We ran HSEsol on a neutral Mg-on-Pd antisite (site 4 of 4) in MgTi2Pd9 in P4/mmm (48-atom cell) and found that its D(E) averaged from about 0.4 eV below to about 0.4 eV above EF is 0.265 states/eV per atom. When S substituting for P in Ti4P3 in I-43d (1 in 12) is calculated with HSE, the D(E) averaged from about 0.4 eV below to about 0.4 eV above EF is 0.528 states/eV per atom. When Au substituting for Rh in A15 Nb3Rh (x_Au = 25%) is calculated with r2SCAN+SOC, the D(E) averaged from about 0.4 eV below to about 0.4 eV above EF is 0.942 states/eV per atom. When a neutral Al vacancy (next to 2 Ag and 10 Al) in Ag2CuAl4 in Imm2 (35-atom cell) is calculated with GGA-PBEsol, the D(E) averaged from about 0.4 eV below to about 0.4 eV above EF is 0.329 states/eV per atom. We ran optPBE-vdW on a neutral Ag-on-In antisite defect in Y3PtAuAgIn3 in P3 (27 atoms per supercell) (remark: doubtful) and found that its D(E) averaged from about 0.4 eV below to about 0.4 eV above EF is 0.495 states/eV per atom. When a neutral Al-on-Nb antisite (next to 1 Al, 3 Nb and 12 V) in Nb3V8Al in P3m1 (36-atom cell) is calculated with r²SCAN, the D(E) averaged from about 0.4 eV below to about 0.4 eV above EF is 1.133 states/eV per atom. We ran r2SCAN+rVV10 on Ti3Ni2Si3 in Cmcm and found that its D(E) averaged from about 0.4 eV below to about 0.4 eV above EF is 0.602 states/eV per atom. When Co2FeSi in Fm-3m is calculated with LAK, the D(E) averaged from about 0.4 eV below to about 0.4 eV above EF is 0.161 states/eV per atom, the near-EF spin polarization is 84.30 % and the max. atomic spin moment ms is 3.144 Bohr magnetons. In the lab, Co2FeSi (Fm-3m) shows an ordered moment of 2.6 μB (L2_1 full Heusler, for Fe, 300 K, XMCD at L2). We ran MS-PBEl on Ni2Ge in P63/mmc and found that its D(E) averaged from about 0.4 eV below to about 0.4 eV above EF is 0.564 states/eV per atom. We ran r²SCAN on ordered Ta0.8Nb0.2N in Cm and found that its D(E) averaged from about 0.4 eV below to about 0.4 eV above EF is 0.054 states/eV per atom. When a neutral Ti-on-Hf antisite defect in Hf2TiSi2 in P4/mbm (30 atoms per supercell) is calculated with vdW-DF2, the D(E) averaged from about 0.4 eV below to about 0.4 eV above EF is 0.811 states/eV per atom. We ran GGA-PBEsol on Zn substituting for Ni in Hf3Co7Ni2 in C2/m (1 of 6 replaced) and found that its D(E) averaged from about 0.4 eV below to about 0.4 eV above EF is 1.198 states/eV per atom, its near-EF spin polarization is -28.77 %, its net spin magnetisation per cell is 15.58 Bohr magnetons and its max. atomic spin moment ms is 0.885 Bohr magnetons.